Simulation summary

PBEsol predicts that Pb2ZrTiO6 in Amm2 has an average high-frequency dielectric constant of 6.511 and a directionally averaged long-wavelength refractive index of 2.552. Experiment gives PbZr0.5Ti0.5O3 (alloy, P4mm) a refractive index of 2.54 (film, ellipsometry at 633 nm). Experiment gives PbZr0.5Ti0.5O3 (perovskite, P4mm) an electronic permittivity of 5.64 (film, spectroscopic ellipsometry). PBEsol gives CsSrI3 in Pm-3m an average high-frequency dielectric constant of 3.277, a directionally averaged long-wavelength refractive index of 1.810 and a double refraction (n_e − n_o) of 0.000. LDA predicts that CuAu-ordered Ga0.5Al0.5As (remark: doubtful) has an average high-frequency dielectric constant of 11.55. PBEsol gives stishovite (SiO2) (+0.75% shear strain between [110] and [001]) an average high-frequency dielectric constant of 3.466. When unstrained SiO2 (amorphous) is measured, the electronic permittivity is 2.25. PBE gives zinc blende BP (-4.5% biaxial strain in the (111) plane) an average high-frequency dielectric constant of 9.241, a directionally averaged long-wavelength refractive index of 3.040 and a double refraction (n_e − n_o) of 0.078. Experiment gives unstrained BP (F-43m) a refractive index of 3.1 (at 589 nm). Experiment gives unstrained BP (zinc-blende, F-43m) an electronic permittivity of 8.2. PBEsol predicts that stannite-type CuZn2GaS4 (-1.5% uniaxial strain along [001]) (remark: doubtful) has an average high-frequency dielectric constant of 7.168 and a directionally averaged long-wavelength refractive index of 2.677. LDA gives AgAlTe2 in I-42d (-1.5% uniaxial strain along [100]) (remark: doubtful) an average high-frequency dielectric constant of 9.302 and a directionally averaged long-wavelength refractive index of 3.050. PBEsol gives Zn4TeSe2S in P-42m (remark: doubtful) an average high-frequency dielectric constant of 7.737 and a directionally averaged long-wavelength refractive index of 2.781. PBEsol predicts that RbInBr4 in P21/c has an average high-frequency dielectric constant of 3.792, a directionally averaged long-wavelength refractive index of 1.947 and a minimum optical phonon frequency ω_min at the Γ point (imaginary modes negative) of 17.36 cm^-1. PBEsol gives SrZnAsF in P4/nmm (on the lattice of SrZnPF) (remark: doubtful) an average high-frequency dielectric constant of 8.348 and a directionally averaged long-wavelength refractive index of 2.889. PBEsol gives Cs2AgInCl6 double perovskite (+2% uniaxial strain along [111]) (remark: doubtful) an average high-frequency dielectric constant of 3.973 and a directionally averaged long-wavelength refractive index of 1.993. AM05 gives Mg2ZrTiO6 in P4/mmm (remark: doubtful) an average high-frequency dielectric constant of 5.716. r2SCAN+D4 gives zinc blende MgSe an average high-frequency dielectric constant of 4.241, a directionally averaged long-wavelength refractive index of 2.059 and a double refraction (n_e − n_o) of 0.000. As measured, MgSe (phase not stated) has a refractive index of 2.42 (at 589 nm). As measured, MgSe (rock-salt, Fm-3m) has an electronic permittivity of 5.95. PBEsol gives ScGa2AlN4 in P-42m an average high-frequency dielectric constant of 6.085, a directionally averaged long-wavelength refractive index of 2.467 and a double refraction (n_e − n_o) of -0.025. r2SCAN+D3(BJ)-ATM gives NaBiS2 in R-3m an average high-frequency dielectric constant of 7.613. PBEsol gives spinel Y2CdS4 in Fd-3m (at 1.5 GPa) (remark: doubtful) an average high-frequency dielectric constant of 6.512 and a directionally averaged long-wavelength refractive index of 2.552.